DFT results

## Ta₅NbC₆ (Pmmm, No. 47)
PBEsol results
lattice constant a: 3.139 Å
lattice constant b: 4.443 Å
lattice constant c: 9.419 Å
density: 13.52 g/cm³
mean distance to the nearest neighbour: 2.215 Å
shortest distance from Ta to its first shell of neighbours: 2.210 Å

## 2H-Si, under uniaxial strain of -1% in the [11̄00] direction
PBEsol results
lattice constant a: 3.800 Å
lattice constant c: 6.335 Å
density: 2.340 g/cm³
mean distance to the nearest neighbour: 2.338 Å
shortest distance from Si to its first shell of neighbours: 2.338 Å
longest distance from Si to its first shell of neighbours: 2.365 Å
observed: unstrained Si (Fd-3m): density 2329 kg/m³ (293 K); unstrained Si (δ-Si, α-La type, P63/mmc): a = 3.8, c = 6.28 Å (decompressed from β-Si)

## MnCoPd₃Ni₃ (P4̄m2, No. 115)
PBE results
lattice constant a: 3.728 Å
lattice constant c: 7.526 Å
density: 9.669 g/cm³
mean distance to the nearest neighbour: 2.574 Å

## Cd₂ZnS₂Se (Imm2, No. 44)
PBE results
lattice constant a: 4.112 Å
lattice constant b: 4.146 Å
lattice constant c: 17.73 Å
density: 4.762 g/cm³
mean distance to the nearest neighbour: 2.498 Å

## Fe2GaO4 (Imma)
PBEsol results
lattice constant a: 5.723 Å
lattice constant b: 5.967 Å
lattice constant c: 8.423 Å
density: 5.667 g/cm³
mean distance to the nearest neighbour: 1.937 Å
shortest distance from O to its first shell of neighbours: 1.880 Å

## BiSbSeTe2, sheet
PBEsol results
lattice constant a: 4.217 Å
mean distance to the nearest neighbour: 2.962 Å
height between the outermost atoms: 7.298 Å
shortest distance from Te to its first shell of neighbours: 2.978 Å
longest distance from Te to its first shell of neighbours: 3.219 Å

## Cs₂TlNiF₆ (Fm3̄m, No. 225)
LDA results
lattice constant a: 8.707 Å
density: 6.470 g/cm³
mean distance to the nearest neighbour: 2.187 Å
shortest distance from Ni to its first shell of neighbours: 1.889 Å
longest distance from Ni to its first shell of neighbours: 1.889 Å

## Er₃Ni₂GeP (Pbcm, No. 57)
PBE results
lattice constant a: 5.440 Å
lattice constant b: 7.559 Å
lattice constant c: 12.45 Å

## ordered Sn₀.₂₅Ge₀.₅Si₀.₂₅ (Cm, No. 8), under uniaxial strain of -1.5% in the [100] direction
PBE results
lattice constant a: 13.63 Å
lattice constant b: 4.186 Å
lattice constant c: 7.273 Å
density: 4.742 g/cm³
mean distance to the nearest neighbour: 2.494 Å
shortest distance from Si to its first shell of neighbours: 2.422 Å

## CoCuAl2 (Cmme)
PBE results
lattice constant a: 5.020 Å
lattice constant b: 7.906 Å
lattice constant c: 5.042 Å
density: 5.857 g/cm³
mean distance to the nearest neighbour: 2.504 Å
shortest distance from Co to its first shell of neighbours: 2.501 Å

## L12 Ni3Ge (Pm-3m)
PBEsol results
lattice constant a: 3.526 Å
density: 9.422 g/cm³
mean distance to the nearest neighbour: 2.493 Å
shortest distance from Ni to its first shell of neighbours: 2.493 Å
longest distance from Ni to its first shell of neighbours: 2.493 Å
observed: a = 3.567 Å (Cu3Au type)

## In₂GaSb₃ (P3m1, No. 156), (0001) in-plane biaxial strain of +2%
PBEsol results
lattice constant a: 4.607 Å
lattice constant c: 10.95 Å
density: 5.484 g/cm³
mean distance to the nearest neighbour: 2.757 Å
shortest distance from Sb to its first shell of neighbours: 2.658 Å
longest distance from Sb to its first shell of neighbours: 2.828 Å

## Y₁₀FeIn₃ (P6₃/mmc, No. 194)
PBE results
lattice constant a: 9.744 Å
lattice constant c: 9.690 Å

## La₂Ni₃Si₆ (Cmcm, No. 63)
PBE results
lattice constant a: 5.525 Å
lattice constant b: 25.25 Å
lattice constant c: 5.509 Å

## Pb₂TiSnO₆ (Pmm2, No. 25)
PBEsol results
lattice constant a: 3.998 Å
lattice constant b: 7.935 Å
lattice constant c: 4.146 Å
density: 8.548 g/cm³
mean distance to the nearest neighbour: 2.048 Å

## ordered Sn₀.₇₅Si₀.₂₅C (P4̄3m, No. 215)
PBEsol results
lattice constant a: 4.858 Å
density: 6.262 g/cm³
mean distance to the nearest neighbour: 2.018 Å
shortest distance from C to its first shell of neighbours: 1.928 Å
longest distance from C to its first shell of neighbours: 2.168 Å

## TiNbRu₄Al₂ (P4/mmm, No. 123), (001) in-plane biaxial strain of -2%
r2SCAN results
lattice constant a: 4.230 Å
lattice constant c: 6.212 Å
density: 8.949 g/cm³
mean distance to the nearest neighbour: 2.619 Å
shortest distance from Al to its first shell of neighbours: 2.614 Å
longest distance from Al to its first shell of neighbours: 2.634 Å

## monoclinic WO₃ (P2₁/c, No. 14)
PBEsol results
lattice constant a: 7.615 Å
lattice constant b: 7.499 Å
lattice constant c: 7.699 Å
density: 7.005 g/cm³
mean distance to the nearest neighbour: 1.809 Å
β of the conventional cell: 90.40 °
observed: a = 7.297, b = 7.528, c = 7.68 Å (monoclinic, powder, P21/n setting, XRD Rietveld refinement, on the paper's own axes), density 7.2 g/cm³ (monoclinic)

## Nb₃MoCrN₅ (P3m1, No. 156), at a pressure of 3 GPa
PBEsol results
lattice constant a: 2.874 Å
lattice constant c: 13.85 Å
density: 8.324 g/cm³
mean distance to the nearest neighbour: 2.148 Å
shortest distance from Cr to its first shell of neighbours: 2.080 Å
longest distance from Cr to its first shell of neighbours: 2.081 Å

## BrF₃ (Cmc2₁, No. 36)
r2SCAN+D3(BJ) results
remark: doubtful
lattice constant a: 5.204 Å
lattice constant b: 7.402 Å
lattice constant c: 6.257 Å
mean distance to the nearest neighbour: 1.843 Å
shortest distance from Br to its first shell of neighbours: 1.772 Å
observed: a = 5.315, b = 7.305, c = 6.624 Å (diffraction, on the paper's own axes)

## cubic perovskite KMgF₃
PBE results
lattice constant a: 4.046 Å
density: 3.019 g/cm³
mean distance to the nearest neighbour: 2.191 Å
shortest distance from Mg to its first shell of neighbours: 2.023 Å
longest distance from Mg to its first shell of neighbours: 2.023 Å
observed: a = 3.98 Å (perovskite), density 3.2 g/cm³

## α-Co (P6₃/mmc, No. 194), under uniaxial strain of +2% in the [0001] direction
PBEsol results
lattice constant a: 2.443 Å
lattice constant c: 4.042 Å
density: 9.365 g/cm³
mean distance to the nearest neighbour: 2.443 Å
shortest distance from Co to its first shell of neighbours: 2.443 Å
longest distance from Co to its first shell of neighbours: 2.465 Å
observed: unstrained Co (hcp, P63/mmc): a = 2.51 Å (298 K); unstrained Co (α, hexagonal, P63/mmc): density 8.9 g/cm³

## AgCrSnO4 (Imma)
PBE+U results
lattice constant a: 6.234 Å
lattice constant b: 6.563 Å
lattice constant c: 9.021 Å

## NbTi₃Si₄ (Pmmm, No. 47), (001) in-plane biaxial strain of +1%
PBEsol results
lattice constant a: 3.584 Å
lattice constant b: 4.355 Å
lattice constant c: 7.492 Å
density: 4.953 g/cm³
mean distance to the nearest neighbour: 2.583 Å
shortest distance from Nb to its first shell of neighbours: 2.620 Å

## NbW₂Mo (Pmmm, No. 47), (001) in-plane biaxial strain of -1.5%
PBE results
lattice constant a: 3.154 Å
lattice constant b: 4.448 Å
lattice constant c: 4.613 Å
density: 14.28 g/cm³
mean distance to the nearest neighbour: 2.726 Å
shortest distance from Nb to its first shell of neighbours: 2.726 Å

## Si₂P₂O (Cmc2₁, No. 36), (001) in-plane biaxial strain of -2%
PBE results
lattice constant a: 9.902 Å
lattice constant b: 6.240 Å
lattice constant c: 5.932 Å
density: 2.430 g/cm³
mean distance to the nearest neighbour: 1.895 Å
shortest distance from O to its first shell of neighbours: 1.681 Å

## ordered SnSe₀.₅Te₀.₅ (R3̄m, No. 166), at a pressure of 6 GPa
PBEsol results
lattice constant a: 4.205 Å
lattice constant c: 20.36 Å
density: 7.094 g/cm³
mean distance to the nearest neighbour: 2.928 Å
shortest distance from Te to its first shell of neighbours: 3.035 Å
longest distance from Te to its first shell of neighbours: 3.035 Å

## CsAgF₃ perovskite (I4/mcm, No. 140), (001) in-plane biaxial strain of +4.5%
PBE results
lattice constant a: 6.879 Å
lattice constant c: 8.574 Å
density: 4.875 g/cm³
mean distance to the nearest neighbour: 2.325 Å
shortest distance from Cs to its first shell of neighbours: 3.262 Å
longest distance from Cs to its first shell of neighbours: 3.439 Å
observed: unstrained CsAgF3 (tetragonal distorted perovskite, I4/mcm): a = 6.489, c = 8.52 Å

## Pt₃PdGe₂Si₂ (Pm, No. 6), at a pressure of 2 GPa
r2SCAN results
lattice constant a: 5.654 Å
lattice constant b: 3.612 Å
lattice constant c: 6.087 Å
density: 11.93 g/cm³
mean distance to the nearest neighbour: 2.441 Å
shortest distance from Si to its first shell of neighbours: 2.394 Å

## NbMnIrNi (Pmm2, No. 25), under uniaxial strain of +0.5% in the [100] direction
PBEsol results
lattice constant a: 2.743 Å
lattice constant b: 3.678 Å
lattice constant c: 5.355 Å
density: 12.25 g/cm³
mean distance to the nearest neighbour: 2.578 Å
shortest distance from Mn to its first shell of neighbours: 2.608 Å

## YLuO3 (P3m1), -1% biaxial strain in the (0001) plane
r2SCAN results
lattice constant a: 3.583 Å
lattice constant c: 17.60 Å
density: 7.941 g/cm³
mean distance to the nearest neighbour: 2.233 Å
shortest distance from O to its first shell of neighbours: 2.150 Å
longest distance from O to its first shell of neighbours: 2.552 Å

## ordered Mg₀.₂₅Zn₀.₇₅O (Amm2, No. 38)
PBEsol results
lattice constant a: 3.264 Å
lattice constant b: 7.797 Å
lattice constant c: 7.791 Å
density: 4.765 g/cm³
mean distance to the nearest neighbour: 1.944 Å
shortest distance from Mg to its first shell of neighbours: 1.942 Å